DFT results

TaZrInAl [P4mm]; r2SCAN+SOC; volume 19.1 Å3/atom
K4NaLiB2P4 [Cm], at 3 GPa; DFT-PBEsol; volume 22.6 Å3/atom
La9Co2Sn3 [P-3m1]; DFT-PBEsol; ΔH$_f$ -0.47 eV atom⁻¹
SnGeO2 [Pc]; r2SCAN+rVV10; lattice parameter a 4.892 Å; lattice parameter b 5.460 Å; c lattice constant 5.158 Å; mass per unit volume 5.385 g/cm³; mean nearest-neighbor separation 1.961 Å; conventional unit cell angle β 91.49 degrees
Al$_4$Hf$_5$ [P6$_3$/mcm, no. 193]; DFT-PBEsol; DOS near E$_F$ (about ±0.4 eV) 0.795 states/eV per atom
TaRhAu [I4mm], -1.2% biaxial strain in the (001) plane; DFT-PBEsol; calculated bandgap 0.00 eV
87R-SiC, (11-20) plane strained biaxially by -1.2%; hybrid DFT (HSE06); calculated minimum direct band gap 4.090 eV; energy relative to the unstrained structure 5.445 meV/atom; mean in-plane stress (negative in compression) -7.167 GPa; vs measured: unstrained SiC (3C, F-43m): smallest direct gap 5.8 eV (X5v-X1c critical point transition, assigned with band calculation, reflectivity)
C6H3Cl2NO2 [P21/m], at 2 GPa; GW (G0W0 from r2SCAN); calculated bandgap 4.65 eV
Al4P2AsSb [P3m1]; DFT (r2SCAN); directionally averaged hole effective mass (harmonic mean) 0.291 mₑ; Voigt–Reuss–Hill shear modulus 42.68 GPa; modulus of elasticity (Hill average) 107.7 GPa; elastic stiffness coefficient c$_{11}$ 137.6 GPa; elastic stiffness coefficient c$_{12}$ 48.98 GPa
V2Pt3Zn [P4/mmm]; DFT (r2SCAN); lattice parameter a 2.730 Å; c lattice constant 11.36 Å; mass per unit volume 14.76 g/cm³; mean nearest-neighbor separation 2.685 Å; shortest Zn–X distance (X in the first shell) 2.719 Å; maximum distance from Zn to its first-shell neighbors 2.730 Å
TaMoTiC$_3$ [P3m1, no. 156], at p = 4 GPa; MS2; DOS near E$_F$ (about ±0.2 eV) 0.390 states/eV per atom
Ga$_2$Al$_2$Sb$_3$As [P3m1, no. 156]; DFT-PBEsol; elastic stiffness coefficient c$_{44}$ 24.93 GPa; Poisson's ratio from the Hill-averaged bulk and shear moduli 0.268; hardness (Vickers, empirical estimate) 4.648 GPa; longitudinal acoustic velocity (polycrystalline average) 4.491 km s⁻¹; polycrystalline shear wave velocity 2.529 km s⁻¹; Debye temperature Θ$_D$ from the average sound velocity 278.1 K
CH$_7$F$_5$N$_6$O$_2$S [P-1, no. 2]; CHGNet 0.3.0+D3(BJ) (machine-learned potential) (remark: doubtful: it relaxed to a cell whose proportions differ from the given one's by over 8%); volume 9.7 Å3/atom; vs measured: volume 10.11 Å³/atom (293 K, diffraction)
MgMn2Cl6 [C2/m]; rVV10 (remark: not the ground state); bulk modulus B$_0$ 26 GPa
pyrite-type PbO$_2$; Hartree-Fock; calculated minimum direct band gap 6.843 eV
CrTa4ZrB6 [P2/m]; DFT-PBEsol; ΔH$_f$ -0.50 eV atom⁻¹
Rb$_2$SiH$_6$ [Fm-3m, no. 225], -3% biaxial (111) strain at constant perpendicular cell length; hybrid DFT (HSE06); calculated bandgap 3.26 eV
ZnMnAsO [P4/nmm], spins parallel; DFT (LDA); largest single-site spin moment (m$_{max}$) 3.317 Bohr magnetons
CuMg$_7$O$_8$ [R-3m, no. 166], at p = 10 GPa; DFT (r2SCAN); lattice parameter a 2.919 Å; c lattice constant 57.16 Å; mass per unit volume 4.272 g/cm³; mean nearest-neighbor separation 2.059 Å; shortest O–X distance (X in the first shell) 2.041 Å; maximum distance from O to its first-shell neighbors 2.091 Å
SnSc$_3$ [Pm-3m, no. 221]; DFT (LDA); DOS near E$_F$ (about ±0.2 eV) 1.836 states/eV per atom; Fermi velocity averaged over the Fermi surface 1.990 10⁵ m/s; Voigt–Reuss–Hill shear modulus 34.85 GPa; modulus of elasticity (Hill average) 90.76 GPa; elastic stiffness coefficient c$_{11}$ 107.4 GPa; elastic stiffness coefficient c$_{12}$ 61.05 GPa
C10H2I2O2S2 [C2/c]; rVV10 (remark: without LO-TO splitting); maximum zone-center phonon frequency (no LO-TO splitting) 3125 cm^-1
Hg$_2$SnSTe$_2$ [Imm2, no. 44]; vdW-DF2; DOS near E$_F$ (about ±0.2 eV) 0.333 states/eV per atom
Al$_3$GaSbAs$_3$ [P3m1, no. 156]; PET-OMat-S (machine-learned potential); ΔH$_f$ -0.33 eV atom⁻¹
AlGa$_2$ScN$_4$ [Pmm2, no. 25]; hybrid DFT (HSE06); onset energy of strong light absorption (abs. coeff. 10/μm) 4.753 eV; 589 nm reflectivity 14.80 %; n at 589 nm 2.251; optical constant k at λ = 589 nm 0.000; n at 193 nm 2.962; optical constant k at λ = 193 nm 0.861